Compound & Symmetry & System & measured & Method & Remark & Theoretical band gap [eV] \\
\hline
cubic manganese nickel silicide (Mn$_3$Ni$_2$Si) & Fd-3m & (001) biaxial strain, ε = +1% & - & r²SCAN+rVV10 & - & 0.00 \\
tetragonal intermetallic Hf$_2$CoCu & P4/mmm & - & - & r2SCAN & - & 0.00 \\
monoclinic LiGaAs$_2$O$_7$ & C2 & - & - & vdW-DF-C09 & - & 2.41 \\
In5Al2Sb7 & R3m & - & - & PBE & - & 0.00 \\
germanium-III & - & - & - & HSE06 & doubtful: the step to a band edge, which was taken from another method's bands, may not hold here & 0.76 \\
GdYN2 & P-6m2 & at 15 GPa & - & PBE & - & 0.00 \\
2H-silver gallium oxide & P6$_3$/mmc & - & AgGaO2 (R-3m): optical gap = 2.4 eV (powder, optical onset) & r2SCAN & - & 1.13 \\
gallium nitride (GaN) & - & (0001) biaxial strain, ε = +2% & unstrained GaN (P63mc): band gap = 3.34 eV & LDA & - & 1.74 \\